## AlBNP (P3m1), with the lattice vectors of GaBNP
r2SCAN results
theoretical E_gap: 0.0 eV

## WTiO4 (Cmmm), -1.5% biaxial strain parallel to (001)
PBEsol results
longest Ti bond length in the first coordination shell: 1.970 Å
(001) out-of-plane strain: 1.454 %

## rock-salt TiN, uniaxially strained by +0.5% along [001]
PBE results
density of states N(E) averaged over approximately E_F ± 0.2 eV: 0.398 states/eV per atom
mean magnitude of the group velocity on the Fermi surface: 7.365 10⁵ m/s

## SnSi2 (Imma), at 3 GPa
GFN1-xTB (tight binding) results
cell volume per atom: 24 Å^3/atom

## TiSiO4 (Cmmm)
PBE+U results
directional harmonic mean hole mass ⟨1/m_h*⟩⁻¹: 1.767 mₑ

## BC2N (P2221), +2% uniaxial strain along [001]
MACE-MPA-0+D3(BJ) (machine-learned potential) results
strain energy per atom: 4.063 meV/atom
σ (uniaxial, tension positive): 11.02 GPa

## InGaPAs (R3m), +1.5% biaxial strain in the (0001) plane
PBE results
length of lattice vector a: 4.203 Å
c: 20.13 Å
ρ: 4.697 g cm⁻³
average nearest-neighbor distance: 2.474 Å
minimum first-shell distance around P: 2.385 Å
longest P bond length in the first coordination shell: 2.578 Å

## In8Te2Se5S, 2D sheet, -3% in-plane uniaxial strain perpendicular to the shortest lattice vector
PBEsol results
directional harmonic mean hole mass ⟨1/m_h*⟩⁻¹: 0.506 mₑ
strain energy per atom: 4.907 meV/atom
uniaxial stress as force per unit width (positive for tension): -1.460 N/m

## PbGe2C (R3m), with the lattice vectors of SnGe2C
PBEsol results
density of states N(E) averaged over approximately E_F ± 0.2 eV: 0.085 states/eV per atom

## CoNiSi4 (R-3m)
PBEsol results
cell volume per atom: 13 Å^3/atom

## Al4TeSe2S (P3m1), uniaxially strained by +1.6% along [1-100]
LDA results
directional harmonic mean hole mass ⟨1/m_h*⟩⁻¹: 0.308 mₑ

## 1T-MnTe2 (P-3m1)
LDA results
magnetic moment: 0.7 μB per atom

## Sr2MnWO6 (Fm-3m), with the lattice vectors of Sr2CuWO6
PBEsol results
magnetic moment: 0.4 μB per atom

## BaTiO3 (Amm2)
GW (G0W0@PBE) results
theoretical E_gap: 3.6 eV
measured: BaTiO3 (perovskite, P4mm): band gap = 3.3 eV (approximate)

## hexagonal-diamond Ge, -2.4% biaxial strain parallel to (10-10)
GFN1-xTB (tight binding) results
lowest Γ-point phonon frequency excluding acoustic modes (imaginary reported as negative): 44.90 cm^-1

## Li4Co3Ge (R32)
PBE results
magnetic moment: 0.4 μB per atom

## marcasite FeS2 (Pnnm), -1.5% biaxial strain parallel to (001)
r2SCAN results
cell volume per atom: 13 Å^3/atom
measured: unstrained FeS2 (Pnnm): volume = 13.61 Å³/atom (diffraction)

## ordered Ta0.5Nb0.5Co3 (P4/mmm)
PBE results
ΔH_f: -0.2 eV per atom

## TiSi2O6 (C2)
rVV10 results
remark: doubtful
CBM effective mass: 8.05 mₑ

## SrRuO3 (Pnma), -1.2% biaxial strain parallel to (100)
PBEsol results
density of states N(E) averaged over approximately E_F ± 0.4 eV: 0.819 states/eV per atom
strain energy per atom: 2.642 meV/atom
average in-plane stress (σ_xx + σ_yy)/2 (tensile > 0): -2.730 GPa

## TiMoN2 (P63/mmc)
PBE results
density of states N(E) averaged over approximately E_F ± 0.2 eV: 0.607 states/eV per atom

## InCu3O2 (R-3m), +1.2% biaxial strain parallel to (0001)
PBEsol results
cell volume per atom: 16 Å^3/atom

## AuGaSeTe, 2D sheet
PBEsol results
density of states N(E) averaged over approximately E_F ± 0.2 eV: 0.604 states/eV per atom
mean 2D Young's modulus: 47.84 N/m

## AgZn5AlSn (R3m)
PET-OMat-S (machine-learned potential) results
ΔH_f: 0.1 eV per atom

## InAlPSb (P3m1)
PBE results
cell volume per atom: 28 Å^3/atom

## Ba2BiTaO6 (P21/c)
r2SCAN results
cell volume per atom: 16 Å^3/atom

## goethite (HFeO2), uniaxially strained by +1.5% along [100]
PBE0 results
theoretical E_gap: 4.1 eV

## InGaZnO4 (R3m)
PBEsol results
cell volume per atom: 12 Å^3/atom

## Ba2SrTi3O9 (Pmm2)
PBE results
ΔH_f: -3.1 eV per atom

## BaSrPt2O6 (P-6m2), 5 GPa
PBEsol results
theoretical smallest direct gap: 1.971 eV

## sphalerite ZnSe
PET-OMat-S+D3(BJ) (machine-learned potential) results
cell volume per atom: 23 Å^3/atom
measured: volume = 22.76 Å³/atom (diffraction)

## TiNb5 (P2/m), with the lattice vectors of ZrNb5
AM05 results
theoretical E_gap: 0.0 eV